Computed values

At the HSE level, Mn2FeCl6 (Pnnm) shows a net magnetic moment μ of 0.0 μB per atom.
According to GGA-PBE, Ag2Ba9S8 (R-3m, rhombohedral) has a net magnetic moment μ of 0.0 μB per atom.
According to r²SCAN, Li2Mn2GaTe5 (P1) has a net magnetic moment μ of 0.9 μB per atom.
According to r2SCAN+rVV10, TaO2Br (Cmcm) has a net magnetic moment μ of 0.0 μB per atom.
At the r²SCAN level, Ag3SCl (R3, rhombohedral) shows a net magnetic moment μ of 0.0 μB per atom.
When VBO3 (R-3c) is measured, the saturation moment per atom is 0.362 μB (single crystal, static magnetisation). According to GGA-PBE, vanadium(III) borate (VBO3) (Pnma, orthorhombic) has a net magnetic moment μ of 0.4 μB per atom.
At the GGA-PBE level, Ta5Si2B (Ima2, orthorhombic) shows a net magnetic moment μ of 0.0 μB per atom.
At the r²SCAN level, Na2CuP (P63/mmc, hexagonal) shows a net magnetic moment μ of 0.0 μB per atom.